Simulation summary

HSE03 gives Fe3 Ni7 [C2/m, #12] (+4.5% (001) biaxial strain, out-of-plane dimension fixed) a magnetic moment of 1.6 μB/atom. Measurements on unstrained Fe0.3Ni0.7 (alloy, Fm-3m) find a saturation moment per atom of 1.26 μB (magnetisation).
r2SCAN meta-GGA predicts that Ag1 Co9 Cu2 [P-1, #2] (ε_biax = -1.5% in the (001) plane) has a magnetic moment of 1.4 μB/atom.
HSE06 hybrid DFT predicts that Ru6Cu2IrCo6 [Cm] (-0.8% uniaxial strain along [001]) (remark: not the ground state) has a magnetic moment of 1.4 μB/atom.
LDA+U predicts that Cr1 Mo1 O3 [R-3c, #167] has a magnetic moment of 1.2 μB/atom.
HSE06 hybrid DFT predicts that Nb4Mo3Co2 [P-3m1] has a magnetic moment of 0.4 μB/atom.
PBEsol+SOC gives Cd1 Co2 Mg1 O4 [Cmmm, #65] a magnetic moment of 0.7 μB/atom.
r2SCAN meta-GGA gives Ag1 Fe2 Ni4 Pt1 [P4/mmm, #123] a magnetic moment of 1.2 μB/atom.
TM gives Ce1 In1 O1 Se2 [P4/nmm, #129] a magnetic moment of 0.1 μB/atom.
DFT (PBEsol) predicts that Ge3 V5 [P6_3/mcm, #193] has a magnetic moment of 0.1 μB/atom.
DFT (PBEsol) predicts that B2 Cr1 Ga1 O6 [R-3, #148] (120° spin-spiral state) has a magnetic moment of 0.0 μB/atom.
PBEsol+SOC gives Co5 Ru1 [P-62m, #189] a magnetic moment of 1.2 μB/atom.
DFT (PBEsol) gives Au3 Cr1 [Pm-3m, #221] (++− spin pattern) a magnetic moment of 0.4 μB/atom.